crystal  symmetry  case  method  remark  atomic volume [Å3/atom]  experimental value
SnTe2  R-3m  -  rVV10  doubtful: it relaxed to a cell whose proportions differ from the given one's by over 8%  33.1  -
cinnabar (mercuric sulfide)  P3221  (0001) biaxial strain, ε = +1%  HSE06+D3(BJ)  -  23.3  unstrained HgS (P3221): volume 23.55 Å³/atom (diffraction)